[DFT-r2SCAN] Ga3 In1 P2 Sb2 (I-4m2): theoretical density = 5.050 g/cc, average nearest-neighbor distance = 2.492 Å, length of lattice vector a = 8.361 Å, unit-cell parameter c = 11.84 Å
[MACE-MPA-0 (machine-learned potential)] Ge1 Mg4 O5 (I4/mmm) (remark: without LO-TO splitting): maximum zone-center phonon frequency (no LO-TO splitting) = 534 cm⁻¹
[rVV10] beta-acetonitrile (methyl cyanide), +4.5% [010] uniaxial strain, lateral dimensions fixed: computed band gap Eg = 6.2 eV
[optPBE-vdW] Co1 Ir1 W2 (Pmma), ε_biax = -1.5% in the (010) plane: average DOS within approximately ±0.4 eV of the Fermi level = 0.776 states/eV per atom
[rev-vdW-DF2] Cr1 Mn2 Se4 (P-42m) (remark: doubtful: the run may have ended in a false, metastable or unconverged electronic or spin state): enthalpy of formation = -0.3 eV/atom
[SCAN] triiron nitride (Fe3N) (P6_322): magnetization M = 1.7 μB per atom [observed: net moment 1.5 μB/atom]
[DFT-r2SCAN] Ag1 Au8 (I4/mmm), +1% [110] uniaxial strain, lateral dimensions fixed (remark: doubtful): average DOS within approximately ±0.2 eV of the Fermi level = 0.239 states/eV per atom
[DFT (LDA)] Ba2 Hf1 S4 (Pbam): directional harmonic mean hole mass ⟨1/mh*⟩⁻¹ = 0.567 m₀